Calculated properties

At the DFT-r2SCAN level, Hg₂Zn₃S₂Te₃ [#160] shows an a of 4.259 Å, a lattice constant c of 52.46 Å, a D_calc of 6.313 g/cc and an average nearest-neighbour interatomic distance of 2.531 Å.
According to DFT (LDA), CsMgBiBr₆ [#149] (remark: without LO-TO splitting) has a highest-frequency Γ mode without LO–TO splitting of 253 cm-1.
At the DFT (LDA) level, AuGaTe₂ [#156] (remark: doubtful: it includes the strain energy of another functional's geometry) shows a formation energy from the elements of 0.0 eV atom⁻¹.
According to DFT-PBEsol, Mg4La2Zn3Hg [Amm2] has a formation energy from the elements of -0.3 eV atom⁻¹.
At the DFT-r2SCAN level, SiGe9 [I-4m2] (-0.8% uniaxial strain along [110]) shows an E_strained − E_unstrained of 0.484 meV/atom and an axial stress under uniaxial loading (tensile positive) of -0.857 GPa.
According to PET-OMAD-S (machine-learned potential), LuInS2 [R3m] has an elastic modulus C44 of 24.87 GPa, a polycrystalline Poisson's ratio ν (Hill average) of 0.289, a longitudinal sound velocity v_l (polycrystalline) of 3.547 km/s, a S-wave velocity of the polycrystalline material of 1.933 km/s and a Debye temperature Θ_D from the average sound velocity of 225.3 K.
At the PET-OMat-S (machine-learned potential) level, Al3SbAs2 [I-4m2] shows a bulk modulus B_0 of 60 GPa.
At the DFT-PBEsol level, Hg5S2Se3 [Imm2] shows a V/N of 27 Å3/atom.
According to DFT-r2SCAN, Sr₃Lu₂O₅Te [#123] has a V/N of 19 Å3/atom.
According to BEEF-vdW, TaPdTe₃S [#156] has a computed band gap of 0.0 eV.
At the r2SCAN+rVV10 level, MnNi5 [Cmmm] (+1.12% shear strain between [100] and [010]) shows a net magnetic moment μ of 1.2 μB/atom.
In experiments on unstrained HfB2 (P6/mmm), the volume is 9.90 Å³/atom (diffraction). At the WC level, hexagonal HfB₂ ((101̄0) in-plane biaxial strain of +2.25%) shows a V/N of 10 Å3/atom.